## orthorhombic barium titanate, +2.25% shear strain between [100] and [001]
mBJ results
calculated minimum direct band gap: 3.706 eV
measured: unstrained BaTiO3 (P4mm): smallest direct gap 3.05 eV (298 K, optical absorption)

## Cd1 Mg3 S1 Te4 Zn1 (Cm, monoclinic)
DFT-LDA results
conduction-band effective mass: 0.13 m_e

## Cr1 Mo1 V2 (Fm-3m, cubic), +0.75% uniaxial strain along [110]
DFT (PBEsol) results
remark: without LO-TO splitting
highest optical phonon frequency at Γ: 307 cm⁻¹

## ordered In0.5Al0.5Bi (Pmmn, orthorhombic)
optB86b-vdW results
remark: doubtful: it includes the strain energy of another functional's geometry
ΔHf: 0.08 eV atom⁻¹

## Cd1 Mg1 S1 Se1 (Pmm2, orthorhombic)
DFT (PBEsol) results
ΔHf: -0.91 eV atom⁻¹

## sodium tetrafluoroaurate (I4/mcm, tetragonal)
r2SCAN meta-GGA results
volume: 13.7 Å³/atom
measured: volume 13.90 Å³/atom (diffraction)

## Hf1 S1 Se1 (P3m1, trigonal), -4.5% biaxial strain in the (0001) plane
r2SCAN+D3(BJ) results
strain along the (0001) plane normal: 1.794 %

## CsYSTe (R3m)
r2SCAN meta-GGA results
ΔHf: -1.89 eV atom⁻¹

## Mg1 Ni2 Zr1 (Fm-3m, cubic)
r2SCAN meta-GGA results
a-axis lattice constant: 6.208 Å
density: 6.465 g/cm3
avg. NN distance rNN: 2.688 Å

## LuScCF2 (C2/m)
rVV10 results
volume: 14.1 Å³/atom

## VW (Fd-3m)
PBEsol+DMFT results
long-time d-shell moment in the paramagnet (maximum over sites): 0.215 μ_B
largest equal-time local magnetic moment of any d shell: 1.852 μ_B
quasiparticle mass enhancement factor m*/mb: 1.205

## SrPt3Al2 (P6/mmm)
HSE06 hybrid DFT results
density of states within about 0.2 eV of the Fermi energy: 0.247 states/eV per atom

## MnPt8 (I4/mmm), +4.5% shear strain between [100] and [001]
MACE-MPA-0 (machine-learned potential) results
remark: without LO-TO splitting
highest optical phonon frequency at Γ: 208 cm⁻¹

## delta-Sb2Te
r2SCAN meta-GGA results
density of states within about 0.2 eV of the Fermi energy: 0.071 states/eV per atom

## WC-type zirconium monotelluride
vdW-DF-C09 results
volume: 23.9 Å³/atom
measured: volume 23.63 Å³/atom (diffraction)

## Au1 Cu3 O2 (P2, monoclinic)
r2SCAN meta-GGA results
lowest Γ-point phonon frequency excluding acoustic modes (imaginary reported as negative): 28.72 cm⁻¹

## WGe2 (I4/mmm), +2% biaxial strain in the (001) plane
r2SCAN+rVV10 results
density of states within about 0.2 eV of the Fermi energy: 0.173 states/eV per atom
avg. Fermi velocity vF: 4.421 10⁵ m/s
E(ε) − E(0): 15.81 meV per atom
average in-plane stress (tensile positive): 8.204 GPa

## Mn1 Sn4 (Im-3m, cubic)
r2SCAN meta-GGA results
elastic stiffness constant C44: 26.17 GPa
largest on-site spin moment: 3.753 μ_B
Hill-averaged Poisson ratio: 0.286
speed of sound (longitudinal, polycrystalline): 3.627 km s⁻¹
polycrystalline transverse sound velocity: 1.986 km s⁻¹
Debye temperature ΘD from the average sound velocity: 222.8 K

## H4 Pt1 Sr1 (Immm, orthorhombic)
DD-RSH-CAM results
calculated bandgap: 3.08 eV

## 6H-silicon carbide
DFT-LDA results
remark: without LO-TO splitting
highest optical phonon frequency at Γ: 957 cm⁻¹
measured: SiC (3-layer polytype, F-43m): highest zone-centre phonon 795 cm⁻¹ (Raman)

## ordered Mg2Sn0.75Ge0.25 (Pm-3m, cubic)
mBJ results
conduction-band effective mass: 0.21 m_e
measured: Mg2Sn0.75Ge0.25 (alloy, Fm-3m): electron mass 3.5 m_e (polycrystal, 298 K, density-of-states, Sb-doped n-type, Seebeck and Hall)

## Au1 Ni5 Sn6 (R-3, rhombohedral), at 4 GPa
r2SCAN meta-GGA results
remark: without LO-TO splitting
highest optical phonon frequency at Γ: 270 cm⁻¹

## Mo1 Nb6 Pd1 (I4/mmm, tetragonal)
HSE06 hybrid DFT results
lowest Γ-point phonon frequency excluding acoustic modes (imaginary reported as negative): 126.5 cm⁻¹

## MoW2N6 (C222), at 0.5 GPa
optB88-vdW results
calculated bandgap: 0.69 eV